Calculated properties

Ni3Sn2P2 (R-3m)
functional: r2SCAN
volume: 15.5 Å³ per atom

BaAu5 (P6/mmm)
functional: PBE
volume: 23.2 Å³ per atom
observed: volume = 21.23 Å³/atom (diffraction)

LaGa6 (Pm-3m)
functional: PBEsol
volume: 28.1 Å³ per atom

GaAs
functional: PBE+D3(BJ)
volume: 22.9 Å³ per atom
observed: volume = 22.59 Å³/atom (diffraction)